## ZrMoN2 in P-3m1
PET-MAD-S 1.6 (machine-learned potential) results
remark: without LO-TO splitting
top zone-centre optical mode: 514 cm⁻¹

## BN in P63/mmc, +2% biaxial strain in the (0001) plane
r2SCAN+rVV10 results
remark: without LO-TO splitting
top zone-centre optical mode: 1266 cm⁻¹
experiment: unstrained BN (hexagonal, AA' stacking, P63/mmc): highest zone-centre phonon = 1367 cm⁻¹ (infrared spectroscopy)

## MnPtAlSn in F$\bar{4}$3m, No. 216
PET-OMat-S (machine-learned potential) results
remark: without LO-TO splitting
top zone-centre optical mode: 210 cm⁻¹

## beta-Si$_3$N$_4$, under 10 GPa pressure
SevenNet-l3i5 (machine-learned potential) results
remark: without LO-TO splitting
top zone-centre optical mode: 1065 cm⁻¹
experiment: Si3N4 (P63/m) at ambient pressure: highest zone-centre phonon = 1047 cm⁻¹ (Raman)